Calculated properties

Task: estimate the HSE06 result for As3B4GaPSb (space group P1, No. 1) (at 6 GPa).
Answer: lattice constant a 4.938 Å, lattice constant b 5.994 Å, c lattice constant 6.008 Å, mass per unit volume 5.495 g cm⁻³, avg. NN distance rNN 2.053 Å and shortest bond length from B to its first coordination sphere 1.951 Å

Task: estimate the r2SCAN result for Ga3LaZn (space group I-4m2, No. 119) (+1.8% shear strain between [100] and [001]) (remark: doubtful).
Answer: shortest bond length from La to its first coordination sphere 3.273 Å

Q: What does HSE06 give for Al2AsB2P3 (space group P3m1, No. 156)?
A: The Debye temperature (elastic) is 617.0 K.

Q: What does WC give for CrCsS2 (space group Immm, No. 71)?
A: The total magnetic moment per atom is 0.7 μB/atom.

Task: estimate the MACE-MPA-0 (machine-learned potential) result for CsNa2SbSe4 (space group I-42m, No. 121) (-0.8% uniaxial strain along [100]).
Answer: E_strain 0.167 meV atom⁻¹ and uniaxial tensile stress (negative in compression) -0.188 GPa

Task: estimate the r2SCAN result for Rh2Pt4In7Sn (space group Pm) (-1.6% uniaxial strain along [100]).
Answer: lattice constant a 7.104 Å, lattice constant b 4.229 Å, c lattice constant 9.981 Å, mass per unit volume 10.89 g cm⁻³, avg. NN distance rNN 2.692 Å and shortest bond length from Rh to its first coordination sphere 2.721 Å

Q: What does r2SCAN give for BCaLiN2 (space group I-4m2, No. 119)?
A: The mean atomic volume is 16 A^3/atom.

Q: What does HSE12s give for AuGeSb (space group F-43m, No. 216)?
A: The computed energy band gap is 0.0 eV.

Q: What does HSE06 give for Br2I4In2Ti (space group C2/m, No. 12)?
A: The average distance from the Ti site to its 6 nearest neighbors is 2.661 Å.

Task: estimate the HSE06 result for CsPdSe2Tl (space group Imm2, No. 44).
Answer: formation enthalpy -0.7 eV atom⁻¹

Task: estimate the r2SCAN result for Ti5ZnGa2 (space group I4/mmm).
Answer: mean atomic volume 16 A^3/atom

Task: estimate the r2SCAN result for Al4LaMo (space group Pmma, No. 51) (on the lattice of LaFeAl4).
Answer: average DOS within approximately ±0.4 eV of the Fermi level 0.480 states/eV per atom, spin polarisation in the vicinity of the Fermi level 11.06 % and highest spin magnetic moment among all atomic sites 0.702 μ_B

Q: What does LDA give for Ti5WZn2 (space group I4/mmm, No. 139)?
A: The formation enthalpy is -0.1 eV atom⁻¹.

Q: What does vdW-DF give for Al2As3Ga2N (space group P-4m2, No. 115) (+2.25% biaxial strain in the (001) plane, other dimensions held)?
A: The computed energy band gap is 0.6 eV.

Q: What does SevenNet-0 (machine-learned potential) give for Cu6GaSb (space group Pmm2)?
A: The mean atomic volume is 14 A^3/atom.

Task: estimate the r2SCAN+D3(BJ) result for I2O3S2Sn (space group P3_121, No. 152).
Answer: conduction-band effective mass 2.23 mₑ

Task: estimate the SCAN result for Cd2Cl12KRbSb2 (space group C2, No. 5) (remark: doubtful: it includes the strain energy of another functional's geometry).
Answer: formation enthalpy -1.4 eV atom⁻¹

Q: What does HSE06 give for BaO6SrTi2 (space group P4mm, No. 99)?
A: The computed direct band gap is 3.693 eV.
Measurements on BaO6SrTi2 (alloy, Pm-3m) find a smallest direct gap of 3.96 eV (film, optical transmittance).

Task: estimate the PBEsol result for Cu2PtNiAl4 (space group Fmm2).
Answer: formation enthalpy -0.5 eV atom⁻¹

Q: What does r2SCAN give for AgCu3Sn5 (space group I-4m2, No. 119)?
A: The mean atomic volume is 21 A^3/atom.

Q: What does r2SCAN+rVV10 give for Al3Co2W3 (space group P-62m, No. 189)?
A: The mean atomic volume is 14 A^3/atom.

Task: estimate the r2SCAN+rVV10 result for C6FeP6Pb2 (space group P-3, No. 147).
Answer: formation enthalpy 1.0 eV atom⁻¹

Task: estimate the r2SCAN+D3(BJ) result for TaSn2Se6 (space group C2/m).
Answer: mean atomic volume 26 A^3/atom

Task: estimate the LDA+U result for Br6Rb2U (space group Fm-3m, No. 225).
Answer: highest spin magnetic moment among all atomic sites 2.103 μ_B